When In2N5Sc2Y in Immm is calculated with r2SCAN+rVV10, the calculated smallest direct gap is 1.629 eV.
We ran GW (G0W0 from PBE) on CdHgS2 in P-4m2 and found that its calculated smallest direct gap is 0.725 eV.
We ran GW (G0W0 from LDA) on 1T-platinum disulfide (biaxial ε∥ = -2.4%, (0001) plane) and found that its calculated smallest direct gap is 1.306 eV.
We ran r²SCAN on TiPtSi in F-43m and found that its calculated smallest direct gap is 2.095 eV.
When HfO4Zr in P21 is calculated with revPBE, the calculated smallest direct gap is 3.685 eV.
When Ag2Cs2Se4Ti in P42/mcm (lattice parameters set to Cs2Ag2TiS4 values) is calculated with HSE06, the calculated smallest direct gap is 2.467 eV.
We ran GGA-PBE on 2H-copper indium oxide in P63/mmc and found that its calculated smallest direct gap is 0.825 eV.
When a sheet of GeBi2SeTe3 is calculated with HSE06, the calculated smallest direct gap is 1.270 eV.
When CO8Si3 in C2 is calculated with HSE06, the calculated smallest direct gap is 7.700 eV.
Measurements on unstrained CdS (sphalerite, F-43m) find a band gap of 2.42 eV (298 K). We ran PBE0 on zincblende cadmium sulphide (biaxial ε∥ = +0.75%, (110) plane) and found that its calculated smallest direct gap is 2.553 eV.
When Ba3Hf2O9Zr in P4/mmm is calculated with PBE0@PBE, the calculated smallest direct gap is 6.129 eV.
When MoSSe in P-6m2 (biaxial ε∥ = -0.75%, (0001) plane) is calculated with r²SCAN, the calculated smallest direct gap is 1.081 eV.
When AlGa2N3 (alloy, P63mc) is measured, the band gap is 4.09 eV (film, photoluminescence peak). When AlGa2N3 in P3m1 (P3m1 site ordering, fraction of unlike pairs = 17%) is calculated with HSEsol, the calculated smallest direct gap is 3.658 eV.
When InN2Y in R-3m (lattice parameters set to ScInN2 values) is calculated with SCAN, the calculated smallest direct gap is 3.185 eV.
When a sheet of In6S2Se3Te (biaxially strained in plane by +2.4%) is calculated with HSE06@PBE, the calculated smallest direct gap is 1.765 eV.
We ran HSE06 on GeMg2O6Ti in R3 and found that its calculated smallest direct gap is 5.144 eV.